Simulation summary

Crystal & Symmetry & Case & Method & Remark & Result & lab value \\
\hline
CrB-type VB & Cmcm & under biaxial strain of +1.5% in the (001) plane & PBE & - & a 3.091 Å; cell parameter along the b axis 8.156 Å; c-axis length 2.951 Å; ρ 5.513 g/cc; mean NN distance 2.017 Å; smallest first-neighbour distance of vanadium 2.247 Å & VB (Cmcm): a = 3.1, b = 8.17, c = 2.98 Å (diffraction, on the paper's own axes); unstrained VB (orthorhombic, Cmcm): density 5.6 g/cm³ (theoretical density) \\
Ta2NbV3N6 & P-6 & +1% biaxial strain in the (0001) plane & r2SCAN & - & a 5.119 Å; c-axis length 5.636 Å; ρ 8.980 g/cc; mean NN distance 1.994 Å; smallest first-neighbour distance of tantalum 2.136 Å; longest Ta–neighbour distance in the first coordination sphere 2.143 Å & - \\
Au2P3 & C2/m & +3% uniaxial strain along [001] & r2SCAN & - & a 5.843 Å; cell parameter along the b axis 14.28 Å; c-axis length 4.872 Å; ρ 8.356 g/cc; mean NN distance 2.267 Å; smallest first-neighbour distance of phosphorus 2.210 Å & Au2P3 (C2/m): a = 5.863, b = 14.439, c = 4.674 Å (X-ray diffraction, on the paper's own axes) \\
ordered Sn$_{0.5}$Ge$_{0.25}$Si$_{0.25}$ & Pmm2 & - & PBEsol & - & a 4.230 Å; cell parameter along the b axis 4.286 Å; c-axis length 6.086 Å; ρ 5.090 g/cc; mean NN distance 2.551 Å; smallest first-neighbour distance of tin 2.598 Å & - \\
CaCeCuO$_{4}$ & Aem2 & - & LDA & - & a 5.450 Å; cell parameter along the b axis 5.088 Å; c-axis length 12.02 Å; ρ 6.136 g/cc; mean NN distance 2.029 Å & - \\
K2CuGaH6 & Fm-3m & at 3 GPa & PBEsol & - & a 7.387 Å; ρ 3.584 g/cc; mean NN distance 1.983 Å; ⟨d⟩ from the Cu site to its 6 NNs 1.819 Å & - \\
GeSi5N8 & Pm & -3% biaxial strain in the (001) plane & PBEsol & - & a 7.448 Å; cell parameter along the b axis 2.851 Å; c-axis length 7.780 Å; ρ 3.722 g/cc; mean NN distance 1.722 Å; smallest first-neighbour distance of silicon 1.705 Å & - \\
sanmartinite (ZnWO$_{4}$) & - & ε_[010] = +1%, uniaxial & PBE & - & a 4.727 Å; cell parameter along the b axis 5.877 Å; c-axis length 4.964 Å; ρ 7.544 g/cc; mean NN distance 1.893 Å; smallest first-neighbour distance of zinc 2.070 Å & ZnWO4 (wolframite, P2/c): a = 4.68, b = 5.712, c = 4.933 Å (powder x-ray diffraction, on the paper's own axes); unstrained ZnWO4 (P2/c): density 7.8 g/cm³ (experimental density) \\
RuCoNiSi$_{6}$ & P3m1 & under biaxial strain of +2% in the (0001) plane & PBEsol & - & a 3.880 Å; c-axis length 9.444 Å; ρ 5.222 g/cc; mean NN distance 2.329 Å; smallest first-neighbour distance of silicon 2.257 Å; longest Si–neighbour distance in the first coordination sphere 2.891 Å & - \\
cubic perovskite SrRuO$_{3}$ & - & at a pressure of 12 GPa & PBE & not the ground state & a 3.886 Å; ρ 6.696 g/cc; mean NN distance 2.104 Å; smallest first-neighbour distance of strontium 2.748 Å; longest Sr–neighbour distance in the first coordination sphere 2.748 Å; relative change in volume ΔV/V$_{0}$ -6.341 % & SrRuO3 (orthorhombic, Pnma) at ambient pressure: density 6.484 g/cm³ \\
CrNbN2 & R-3m & at 10 GPa & PBEsol & - & a 3.013 Å; c-axis length 13.95 Å; ρ 7.852 g/cc; mean NN distance 2.063 Å; smallest first-neighbour distance of chromium 2.032 Å; longest Cr–neighbour distance in the first coordination sphere 2.032 Å & - \\
MoB$_{2}$ & P6$_{3}$/mmc & ε_[1-100] = +1.5%, uniaxial & r2SCAN & - & a 3.047 Å; c-axis length 13.90 Å; ρ 7.048 g/cc; mean NN distance 1.941 Å; smallest first-neighbour distance of molybdenum 2.217 Å; longest Mo–neighbour distance in the first coordination sphere 2.370 Å & unstrained MoB2 (hexagonal, P6/mmm): density 7.78 g/cm³ (theoretical density) \\
Zr$_{2}$Ni$_{8}$AgGa & R3m & under biaxial strain of -1% in the (0001) plane & PBE & - & a 4.781 Å; c-axis length 23.78 Å; ρ 8.779 g/cc; mean NN distance 2.521 Å; smallest first-neighbour distance of zirconium 2.790 Å; longest Zr–neighbour distance in the first coordination sphere 2.963 Å & - \\
SnGe2Si3N8 & Pm & +2% uniaxial strain along [010] & PBE & - & a 7.831 Å; cell parameter along the b axis 3.129 Å; c-axis length 7.977 Å; ρ 4.432 g/cc; mean NN distance 1.797 Å; smallest first-neighbour distance of tin 1.981 Å & - \\
GaTaCGe & P3m1 & under biaxial strain of +1% in the (0001) plane & PBE & - & a 3.382 Å; c-axis length 14.31 Å; ρ 7.856 g/cc; mean NN distance 2.223 Å; smallest first-neighbour distance of gallium 2.011 Å; longest Ga–neighbour distance in the first coordination sphere 2.639 Å & - \\
ZrTi3O8 & Cmmm & - & PBE & - & a 6.625 Å; cell parameter along the b axis 6.684 Å; c-axis length 6.094 Å; ρ 4.465 g/cc; mean NN distance 1.975 Å & - \\